## GeSb2Se4 in I-4m2, tetragonal, under an applied pressure of 6 GPa
PET-OMAD-S (machine-learned potential) results
volume: 23.2 Å³ per atom

## B2 RuTa in Pm-3m, cubic
GGA-PBEsol results
volume: 15.5 Å³ per atom
lab value: volume 16.19 Å³/atom (diffraction)

## Hf2NbCN2 in Imm2, orthorhombic
optB88-vdW results
volume: 11.7 Å³ per atom

## BaHfO2S in P4/mmm
GGA-PBEsol results
volume: 17.9 Å³ per atom